Simulation summary

Ga$_2$GeSe (space group I-42d, #122) by HSE06 hybrid DFT => theoretical minimum direct band gap 1.28 eV
CaGd$_2$O$_4$ (space group Fd-3m, #227) by HSE06 hybrid DFT => theoretical band-gap energy 5.36 eV
cotunnite-type CaH$_2$ by r2SCAN meta-GGA => shear modulus 35 GPa, E-modulus 86 GPa
Cu2HgGeTe2Se2 (space group C2) by r²SCAN+rVV10 => ρ 6.63 g/cc, decomposition energy ΔE$_d$ (compound minus competing phases) 21 meV per atom, cohesive energy per atom 3.12 eV atom⁻¹
Y3Au (space group Pnma), (031) surface by r2SCAN meta-GGA => γ$_{surf}$ 1.08 J/m²
YZr4N4 (space group C2/m), (31-2) surface by r2SCAN meta-GGA => E$_{vac}$ − E$_F$ 2.57 eV
Fe$_5$Ni$_3$ (space group Cmmm, #65) by r2SCAN meta-GGA => volume per atom 11.4 Å³/atom
NH$_4$Ni(HCO$_2$)$_3$ (space group P6$_3$, #173) by r²SCAN+rVV10 => maximum atomic magnetic moment μ$_{max}$ 1.67 μ_B, spontaneous magnetization 0.00 T, energy by which FM order is favored over the best competing order -14.1 meV per magnetic atom
PbSnSe2 (space group R-3m) by r2SCAN meta-GGA => volume per atom 28.4 Å³/atom
orthorhombic GeS by rev-vdW-DF2 => net spin moment 0.00 μ_B/atom
inverse Heusler Fe2CoSi (space group F-43m) by DFT (PBEsol) => K$_0$ 248 GPa
BiInTe (space group P-3m1, #164) by r²SCAN+rVV10 => net spin moment 0.00 μ_B/atom
Mn2FeAl (space group Imm2) by PBEsol+DMFT at 600 K with a fixed double counting, paramagnetic => E$_g$ (DMFT, paramagnetic) 0.0 eV, largest instantaneous local magnetic moment along one axis from DMFT 3.09 μ_B, long-time μ$_{loc}$ (DMFT) 2.68 μ_B
O$_4$Rh$_2$Zn(111) slab (space group Fd-3m, #227) by r²SCAN+rVV10 => ionisation energy 4.22 eV
Mn3PaO6 (space group P1) by r2SCAN meta-GGA (remark: the magnetic order is undecided) => maximum atomic magnetic moment μ$_{max}$ 4.14 μ_B, spontaneous magnetization 0.57 T
B$_2$CCeRh$_2$(101) slab (space group I4/mmm, #139) by r2SCAN meta-GGA => E$_{vac}$ − E$_F$ 2.80 eV
HfTcV(001) slab (space group Imma, #74) by r2SCAN meta-GGA => γ$_{surf}$ 2.92 J/m²
LuO$_9$P$_3$ (space group Cc, #9) by r²SCAN+rVV10 => formation energy per atom -2.73 eV atom⁻¹
C15 Laves phase CeRh$_2$ by r2SCAN meta-GGA => volume per atom 18.0 Å³/atom
FeGa$_3$ (space group P4$_2$/mnm, #136) by r2SCAN meta-GGA => volume per atom 15.5 Å³/atom; vs expt.: volume 16.12 Å³/atom (diffraction)
Fe$_6$Ge$_4$Li (space group R-3m, #166), u: 7.6, double counting: fixed, bands: r2scan, kelvin: 600 by r²SCAN+DMFT at 600 K with U = 7.6 eV and a fixed double counting, paramagnetic => E$_g$ (DMFT, paramagnetic) 0.0 eV, largest long-lived local moment along one axis in paramagnetic DMFT 1.47 μ_B, largest instantaneous local magnetic moment along one axis from DMFT 2.17 μ_B
Ni$_2$Pd$_3$ (space group C2/c, #15) by r2SCAN meta-GGA => formation energy per atom 0.03 eV atom⁻¹
Ca$_2$O$_8$Se$_3$ (space group P-1, #2) by the RPA on the volume (on r²SCAN's orbitals) => RPA equilibrium volume 14.95 Å³/atom
FeSi-type OsSi(111) slab (space group P2$_1$3, #198) by r2SCAN meta-GGA (remark: may be polar) => γ$_{surf}$ 2.54 J/m²